{"compound": "(010) orthorhombic O5RuW surface", "space_group": "Amm2, #38", "system": "5.9 Å thin film", "method": "DFT-PBEsol", "surface energy per unit area [J/m²]": 1.1}
{"compound": "rhombohedral GaO4ScZn", "space_group": "R3m, #160", "system": "Cd-on-Sc substitution (Cd_Sc), 1 of 4 replaced", "method": "DFT-PBEsol", "cell parameter a [Å]": 3.291, "c-axis lattice parameter [Å]": 25.64, "average distance from the impurity site to the 6 nearest atoms [Å]": 2.276, "ΔV/V (per-atom volumes) [%]": 1.572}
{"compound": "(001) rutile O2V surface", "system": "7.0 Å thin film", "method": "DFT-PBE", "mean density of states in a window of roughly ±0.2 eV centred on E_F [states/eV per atom]": 0.450, "spin polarization near the Fermi level [%]": 90.01, "highest spin magnetic moment among all atomic sites [μB]": 0.688}
{"compound": "orthorhombic Fe3Ni2", "space_group": "Immm, #71", "method": "DFT (LDA)", "total magnetic moment per atom [μB per atom]": 1.6, "experiment": "Fe0.6Ni0.4 (alloy, Fm-3m): saturation moment per atom 1.78 μB (magnetisation)"}
{"compound": "ilmenite-type LiO3Ta", "space_group": "R-3, #148", "method": "MACE-MPA-0 (machine-learned potential)", "E_f [eV per atom]": -2.8, "experiment": "LiO3Ta (rhombohedral, R3c): formation enthalpy -1416 kJ/mol (powder, 298 K, oxide melt solution calorimetry with thermochemical cycle)"}
{"compound": "cubic Si7Sn", "space_group": "P-43m, #215", "method": "GFN1-xTB (tight binding)", "Γ-point frequency of the computational cell's topmost phonon branch [1/cm]": 445.9, "enthalpy of mixing ΔH_mix with respect to pure Fd-3m silicon and Fd-3m tin [meV per atom]": 32.45}
{"compound": "trigonal NbS2Se2Sn", "space_group": "P3m1, #156", "system": "Sb-on-S substitution (Sb_S) (next to 3 Nb), 1 of 8 replaced", "method": "PET-MAD-S 1.6 (machine-learned potential)", "remark": "doubtful: it includes the strain energy of another functional's geometry", "substitutional energy [eV]": 2.0}
{"compound": "L10 AgPd", "method": "WC+SOC", "mean density of states in a window of roughly ±0.4 eV centred on E_F [states/eV per atom]": 0.559}
{"compound": "hexagonal CMo2N2Nb", "space_group": "P-6m2, #187", "system": "neutral C self-interstitial (C_i), 24-atom simulation cell", "method": "DFT-PBEsol", "max. displacement of host atoms [Å]": 0.718}
{"compound": "tetragonal InN2Sc", "space_group": "P4/mmm, #123", "method": "PW91", "bulk modulus B_0 [GPa]": 182}
{"compound": "monoclinic NbO4Y", "space_group": "P2_1, #4", "system": "neutral Nb-on-Y antisite defect (Nb_Y), 24-atom simulation cell", "method": "DFT-PBE", "remark": "doubtful", "total spin moment per cell [μB]": 1.99, "highest spin magnetic moment among all atomic sites [μB]": 0.479}
{"compound": "(001) FeSi-type MnSi surface", "system": "6.8 Å thin film", "method": "DFT-PBE", "surface energy per unit area [J/m²]": 2.1}
{"compound": "(010) orthorhombic AsGa2InP2 surface", "space_group": "Imm2, #44", "system": "18.0 Å thin film", "method": "DFT-r2SCAN", "surface energy per unit area [J/m²]": 0.9}
{"compound": "Sn3SeTe2", "space_group": "P-3m1", "system": "As substituting for Se, 1 in 4", "method": "DFT (LDA)", "substitutional energy [eV]": 0.7}
{"compound": "rhombohedral C2NbTi", "space_group": "R-3m, #166", "method": "PW91", "mean density of states in a window of roughly ±0.4 eV centred on E_F [states/eV per atom]": 0.322}
{"compound": "hexagonal Mo3Se8W", "space_group": "P-6m2, #187", "system": "neutral vacancy on the Mo sublattice (V_Mo) (site 2 of 2), 36-atom host supercell, chemical potentials taken from the elemental phases", "method": "PBE+D3(BJ)", "formation enthalpy [eV]": 5.4}